AuCd2AlTe4 (No. 121); HSE; theoretical smallest valence-to-conduction band gap at the same k-point 1.269 eV; directional harmonic mean hole mass ⟨1/m$_h$*⟩⁻¹ 0.267 m₀
YLaNa$_2$Se$_4$ (P2/m); TPSSh; theoretical smallest valence-to-conduction band gap at the same k-point 2.675 eV
YKCs$_2$Br$_6$ (Fm$\bar{3}$m), (001) in-plane biaxial strain of +3.6%; HSE; theoretical smallest valence-to-conduction band gap at the same k-point 5.297 eV; total energy per atom referenced to zero strain 9.787 meV/atom; mean in-plane stress σ$_∥$ (positive = tensile) 0.956 GPa
Zn$_2$Cu$_2$Sr$_3$As$_4$ (P$\bar{3}$m1); r²SCAN (remark: doubtful: the gap is so narrow that the bands may be crossed or inverted); theoretical smallest valence-to-conduction band gap at the same k-point 0.048 eV
ordered In$_{0.2}$Al$_{0.8}$Sb$_{0.4}$As$_{0.6}$ (I$\bar{4}$m2); HSE; theoretical smallest valence-to-conduction band gap at the same k-point 1.364 eV; directional harmonic mean hole mass ⟨1/m$_h$*⟩⁻¹ 0.203 m₀; Voigt–Reuss–Hill shear modulus 36.21 GPa; VRH-averaged elastic modulus E 91.23 GPa; C$_{11}$ 118.5 GPa; C$_{12}$ 25.00 GPa
LuCaNaH$_6$ (P$\bar{6}$), (11$\bar{2}$0) in-plane biaxial strain of +1.6%; WC; theoretical smallest valence-to-conduction band gap at the same k-point 3.457 eV
CBrN (R3m); HSE06+D3; theoretical smallest valence-to-conduction band gap at the same k-point 6.975 eV; directional harmonic mean hole mass ⟨1/m$_h$*⟩⁻¹ 1.852 m₀
ilmenite-type MgGeO$_3$, under uniaxial strain of -0.5% in the [1$\bar{1}$00] direction; HSE; theoretical smallest valence-to-conduction band gap at the same k-point 6.186 eV; total energy per atom referenced to zero strain 0.273 meV/atom; uniaxial tensile stress (negative in compression) -1.579 GPa; vs experimental value: unstrained MgGeO3 (Pbca): optical gap 5.68 eV (polycrystal, 295 K, diffuse reflectance)